Computed values

r²SCAN+D3(BJ)-ATM gives Ge2N2O in Cmc21 (+3% uniaxial strain along [010]) a volume of 14.0 Å³/atom. Measurements on unstrained Ge2N2O (Cmc21) find a volume of 13.68 Å³/atom (diffraction). hybrid DFT (HSE06) predicts that TaCrSrBaO6 in No. 216 (at 2 GPa) (remark: not the ground state) has a lowest optical phonon at the zone centre (negative if imaginary) of 84.84 cm⁻¹. DFT (r2SCAN) gives ZrGe2O6 in P-31m a lattice constant a of 4.879 Å, a lattice constant c of 4.580 Å, a density of 5.848 g/cm³ and a mean distance to the nearest neighbour of 1.918 Å. DFT (r2SCAN) gives Al3In2As3P2 in No. 44 a theoretical band gap of 1.59 eV. DFT (PBEsol) gives Al2AsSb in No. 122 (+2.4% biaxial strain parallel to (001)) (remark: without LO-TO splitting) a top optical phonon of 344 cm-1. HSE06+D3(BJ) predicts that Sb4S2Te3Se in No. 6 has a theoretical band gap of 0.54 eV. r²SCAN+D3(BJ) gives BiSb3Te4Br4 in No. 8 a hole mass (harmonic mean over directions) of 0.811 m_e, a highest zone-centre vibration of the computed cell of 181.7 cm⁻¹ and an energy of mixing from SbTeBr and BiTeBr in the P21/m structure of -0.885 meV/atom. DFT (r2SCAN) gives InB3N2As2 in No. 156 a density of 5.448 g/cm³, a mean distance to the nearest neighbour of 1.789 Å, a lattice constant a of 3.246 Å, a lattice constant c of 10.86 Å and a mean distance from the B site to its first shell of neighbours of 1.787 Å. r²SCAN+rVV10 predicts that the cobalt indium germanide Co3In2Ge2 in No. 71 has a theoretical band gap of 0.00 eV. PET-OMAD-S (machine-learned potential) predicts that CaZn2Cu4 in I4/mmm has an energy of formation of -0.13 eV/atom. DFT (PBEsol) predicts that aluminium niobate (AlNbO4) in No. 109 has a theoretical band gap of 2.10 eV. r²SCAN+SOC gives the lanthanum gold silicide LaAu2Si2 in No. 139 an energy of formation of -0.72 eV/atom. DFT (PBEsol) predicts that the strontium calcium zinc chloride SrCaZn2Cl8 in No. 82 has a mean electronic relative permittivity of 3.379, a long-wavelength refractive index (mean over directions) of 1.838 and a birefringence (extraordinary less ordinary index) of -0.031. r²SCAN+SOC gives the strontium gold nitride Sr3AuN in No. 221 an energy of formation of -0.65 eV/atom. DFT (PBEsol) gives Al2CaB2O7 in No. 155 a static permittivity of 5.4. PET-OMat-S (machine-learned potential) gives intermetallic CaLaPrZn in No. 139 a lowest optical phonon at the zone centre (negative if imaginary) of 50.10 cm⁻¹.